Simulation summary

Formula, Symmetry, Case, Functional, Remark, Result, measured
SiS2, #154, at 4.5 GPa, DFT-HSE06, -, volume 19.6 Å^3/atom, SiS2 (I-42d) at ambient pressure: volume 21.34 Å³/atom (diffraction)
KTaO3, #221, -, HSE06+BSE, -, refractive index at λ = 589 nm from the Bethe–Salpeter equation 2.348, refractive index 2.216 (single crystal)
Ni2TaPO7, #8, -, DFT-r2SCAN, not the ground state; without LO-TO splitting, ω_max(Γ) 1107 1/cm, -
HfZrAg10, I4/mmm, -, DFT (LDA), -, volume 16.7 Å^3/atom, -
Cd2HgSe2Te, #156, -, PET-MAD-S 1.6 (machine-learned potential), -, volume 31.1 Å^3/atom, -
MgLu3N, #221, -, DFT-HSE06, without LO-TO splitting, ω_max(Γ) 336 1/cm, -
Y3PdAl3Si2, #189, -, DFT-r2SCAN, -, E_form -0.86 eV/atom, -
Ni2SiO4, Fd-3m, "+3% biaxial strain in the (111) plane, other dimensions held", rigid-ion Morse (force field), without LO-TO splitting, ω_max(Γ) 832 1/cm, unstrained Ni2SiO4 (Fd-3m): highest zone-centre phonon 848 cm⁻¹ (Raman)
BeZnGe2As4, #82, "+1% uniaxial strain along [110], other dimensions held", r2SCAN-L, -, calculated lowest direct bandgap 0.910 eV, -
TaRhNiMn, #119, -, DFT-PBEsol, -, electronic DOS in a window of about ±0.4 eV centered on the Fermi energy 0.833 states/eV per atom; max. atomic spin moment ms 2.406 Bohr magnetons, -
Hf3CO2, Immm, -1% biaxial strain in the (001) plane, DFT-r2SCAN, -, softest optical mode frequency at q = 0 (negative if unstable) 97.91 1/cm, -
VWMo2Si8, Pmmm, -, DFT (LDA), -, electronic DOS in a window of about ±0.4 eV centered on the Fermi energy 0.259 states/eV per atom, -
Sr2CaO3, #164, -1% biaxial strain in the (0001) plane, DFT-PBEsol, -, E_strained − E_unstrained 2.185 meV atom⁻¹; half-trace of the in-plane stress tensor (compression negative) -2.049 GPa, -
Sr2AgP, #166, -, DFT-r2SCAN, -, electron effective mass m* 0.28 m₀, -
BiAsSe3, #160, -, r2SCAN+rVV10, -, volume 26.0 Å^3/atom, -
Na2AlGaSe4, I-4, -, PET-OMAD-S (machine-learned potential), -, Hill shear modulus 10.18 GPa; E_Hill 27.31 GPa; largest normal-mode wavenumber at the simulation cell's Brillouin-zone center 363.5 1/cm; Hill-averaged Poisson ratio 0.341; isotropic aggregate VP 3.393 km s⁻¹; polycrystalline shear wave velocity 1.665 km s⁻¹, -
Sc4Au3In, #166, at 1.5 GPa, DFT-r2SCAN, -, ΔV/V -1.395 %, -
TiNb3S5Se3, #156, -, rVV10, -, volume 21.1 Å^3/atom, -
Cu2AlBSe4, #82, -, mBEEF, -, E_form -0.41 eV/atom, -
Mn3Pt, #194, -, DFT-HSE06, "doubtful: a missing or small moment may come from starting with too little spin, or none", volume 11.4 Å^3/atom, Mn3Pt (Pm-3m): volume 14.08 Å³/atom (diffraction)
InScO3, #74, on the lattice of YScO3, DD-RSH-CAM, -, calculated energy band gap 3.67 eV, -
Y2ZnNi3, R-3m, -, DFT-PBEsol, without LO-TO splitting, ω_max(Γ) 260 1/cm, -
MgMnAu3Sn, #160, -, DFT-r2SCAN, not the ground state, E_form -0.15 eV/atom, -
Ti2Pt2S3Se5, #6, +1.5% uniaxial strain along [001], r2SCAN+D3(BJ), -, softest optical mode frequency at q = 0 (negative if unstable) -64.15 1/cm, -
ordered InP0.8As0.2, #160, -, DFT (LDA), doubtful: the gap is so narrow that the bands may be inverted, electron effective mass m* 0.02 m₀, -
Cs2ZnCl4F, #123, -, DFT-HSE06, -, E_form -1.56 eV/atom, -
BCl, #137, at 1 GPa, HSE06+D3, -, calculated lowest direct bandgap 4.269 eV, -
HgIn4As4Te, #160, -, DFT-HSE06, -, calculated energy band gap 0.00 eV, -
YSn3As4, #221, -, DFT (LDA), -, volume 23.1 Å^3/atom, -
Sc4Zr2In2ON, #139, -, MACE-MPA-0 (machine-learned potential), -, volume 18.1 Å^3/atom, -
BaSr2Zn3O6, #5, at 1.5 GPa, DFT-r2SCAN, -, a 9.986 Å; lattice parameter b 5.687 Å; unit cell dimension c 6.536 Å; density 5.412 g/cm3; mean nearest-neighbour distance 2.059 Å; smallest first-neighbour distance of zinc 1.905 Å, -
ordered Li3As0.5Sb0.5, #187, -, DFT-r2SCAN, -, electron effective mass m* 0.29 m₀, -